Co3Pt2Ni (P3m1); SevenNet-l3i5 (machine-learned potential); c44: 65.73 GPa; Poisson's ratio (Voigt–Reuss–Hill average): 0.369; aggregate compressional wave velocity VP: 4.916 km s⁻¹; polycrystalline transverse sound velocity: 2.243 km s⁻¹; ΘD (elastic): 320.4 K
C14H14N4O6 (P-1), +3% uniaxial strain along [100]; PET-MAD-S 1.6+D3(BJ) (machine-learned potential); cell volume per atom: 8.9 Å³/atom [experiment: unstrained C14H14N4O6 (P-1): volume 9.09 Å³/atom (100 K, diffraction)]
Rb3CrTe4 (I-43m), (001) biaxial strain, ε∥ = -1.5%, ε⊥ = 0; HSE06 hybrid DFT; magnetic moment per atom: 0.12 μ_B/atom
In2PSb (P-4m2), at 1.5 gigapascals; DFT-LDA; Fermi-surface average of vF: 9.962 10⁵ m/s
InGa4P2As3 (Imm2); PET-MAD-S 1.6 (machine-learned potential); B0: 66 GPa
Li3AgI4 (Pc); r2SCAN meta-GGA; harmonic mean of the directional hole effective masses: 1.008 m_e; energy difference ΔE with respect to the I-42m ordered configuration: 0.062 meV per atom
LaRhSi2 (Cmcm); SCAN (remark: doubtful: it includes the strain energy of another functional's geometry); formation energy per atom: -1.02 eV per atom
LiHg2GaSe4 (I-4); DFT (PBEsol); ΘD (elastic): 175.2 K